DFT results

PBEsol run on YAg2Zn2 in I4/mmm, -2.4% biaxial strain in the (110) plane finished: mean atomic volume = 18 Å3/atom
MS1 run on monoclinic Cd1 Mg1 Nb2 S7 in C2 (remark: doubtful: the cell and its end members may not have kept one structure) finished: mixing energy relative to Mg2Nb2S7 and Cd2Nb2S7 in the C2/m structure = 8.632 meV/atom
PBEsol run on Ti2Pt2Pd2InAl in P-4m2 finished: compression modulus = 179 GPa
AM05 run on monoclinic Ag4 Pb1 S6 Si1 in Cm finished: mean atomic volume = 23 Å3/atom
HISS run on rhombohedral Lu1 Na1 O6 Sb2 in R3 finished: calculated electronic band gap = 3.8 eV
HSE06+D3(BJ) run on rhombohedral Bi1 P1 Se3 in R3m, at 3 GPa finished: mean atomic volume = 22 Å3/atom
r2SCAN run on tetragonal As4 In5 P1 in I-4m2, +1.2% biaxial strain in the (001) plane finished: unit-cell edge length a = 4.346 Å, unit-cell edge length c = 29.89 Å, mass per unit volume = 5.323 g/cm3, ⟨dNN⟩ = 2.632 Å, distance from indium to the closest atom in its first coordination shell = 2.593 Å, maximum first-shell In–neighbour separation r_max = 2.649 Å
PBEsol run on monoclinic Cu2 Ge1 Hg1 S2 Te2 in C2 (remark: without LO-TO splitting) finished: maximum zone-center phonon frequency (no LO-TO splitting) = 331 cm-1
HSE06 run on orthorhombic Ca1 Cs1 I3 in Cmcm, on the lattice of CsPbI3 finished: calculated smallest direct gap = 4.614 eV
PBEsol run on monoclinic Cd1 Ge1 K2 S4 in C2, on the lattice of K2CdSnS4 finished: lowest optical phonon frequency at Γ (imaginary shown as negative) = 54.40 cm-1, relative permittivity εr (electronic contribution, averaged over directions) = 4.570, static refractive index n(0) averaged over directions = 2.138
PBEsol run on AgAu2Cu5 in Cmmm finished: mean atomic volume = 13 Å3/atom
PBEsol run on monoclinic Ba1 Ca1 O6 Sr1 W1 in Cm finished: mean atomic volume = 14 Å3/atom
r2SCAN run on NaHgBiF6 in P3 finished: Debye temperature derived from elastic moduli = 285.6 K
PBEsol run on trigonal As1 B3 P1 Sb1 in P3m1, +1.6% uniaxial strain along [0001], other dimensions held finished: calculated smallest direct gap = 1.540 eV
r²SCAN+D4 run on N in Immm finished: mean atomic volume = 20 Å3/atom
PBEsol run on tetragonal Ga2 N4 Sn1 Zn1 in I-4 finished: electron effective mass m* = 0.09 m0
LDA run on tetragonal B2 La1 N1 Sb2 in I4/mmm finished: electronic DOS in a window of about ±0.2 eV centered on the Fermi energy = 0.311 states/eV per atom
HSE06 run on TiMo3 in Immm (remark: without LO-TO splitting) finished: maximum zone-center phonon frequency (no LO-TO splitting) = 309 cm-1
PET-OMat-S (machine-learned potential) run on monoclinic Ca2 H1 N2 in C2/c (remark: without LO-TO splitting) finished: maximum zone-center phonon frequency (no LO-TO splitting) = 1260 cm-1
HSE06+D3(BJ) run on triclinic Al1 Cl4 Zn1 in P-1 finished: calculated electronic band gap = 4.5 eV
r2SCAN run on orthorhombic Ba2 F6 Sr1 in Immm (remark: without LO-TO splitting) finished: maximum zone-center phonon frequency (no LO-TO splitting) = 316 cm-1
HSE06+D3(BJ) run on stibnite (Sb2S3), +3% biaxial strain in the (001) plane finished: calculated electronic band gap = 1.7 eV; vs experiment: unstrained Sb2S3 (orthorhombic stibnite, Pnma): band gap 1.7 eV (single crystal, optical absorption)
HSE06 run on orthorhombic Ge1 Ni1 Y2 in Amm2 finished: mean atomic volume = 22 Å3/atom
HSE06 run on Sc2ZnSnN4 in Pm finished: calculated smallest direct gap = 2.128 eV
LDA run on trigonal Hf2 Se3 Te3 Ti1 in P3m1, +3% uniaxial strain along [11-20] finished: electronic DOS in a window of about ±0.2 eV centered on the Fermi energy = 0.289 states/eV per atom
r²SCAN+D3(BJ) run on orthorhombic Ag1 La2 Pt4 Zn3 in C222 finished: mean atomic volume = 19 Å3/atom
r2SCAN run on PbSi3C3Sn in Pm, +2% biaxial strain in the (001) plane, other dimensions held finished: ⟨dNN⟩ = 2.003 Å, distance from tin to the closest atom in its first coordination shell = 2.259 Å, maximum first-shell Sn–neighbour separation r_max = 2.552 Å
r2SCAN run on Al2BAs3 in P3m1, at 4.5 GPa finished: unit-cell edge length a = 3.746 Å, unit-cell edge length c = 9.365 Å, mass per unit volume = 4.225 g/cm3, ⟨dNN⟩ = 2.238 Å, distance from aluminum to the closest atom in its first coordination shell = 2.354 Å, maximum first-shell Al–neighbour separation r_max = 2.422 Å
SevenNet-0 (machine-learned potential) run on MgPbF6 in R-3 finished: lowest optical phonon frequency at Γ (imaginary shown as negative) = 79.47 cm-1
HSE03 run on monoclinic Au2 Ge1 Mg2 Si3 Sr2 in C2 finished: electronic DOS in a window of about ±0.2 eV centered on the Fermi energy = 0.215 states/eV per atom
HSEsol run on monoclinic As1 Ga2 In2 P2 Sb1 in P2, at 1.5 GPa finished: calculated electronic band gap = 0.6 eV
TM run on rhombohedral H6 Pd1 Pt1 in R-3, +0.8% biaxial strain in the (10-10) plane finished: electronic DOS in a window of about ±0.2 eV centered on the Fermi energy = 0.146 states/eV per atom, strain energy per atom = 0.053 meV/atom, average in-plane normal stress (+ tensile, − compressive) = 0.523 GPa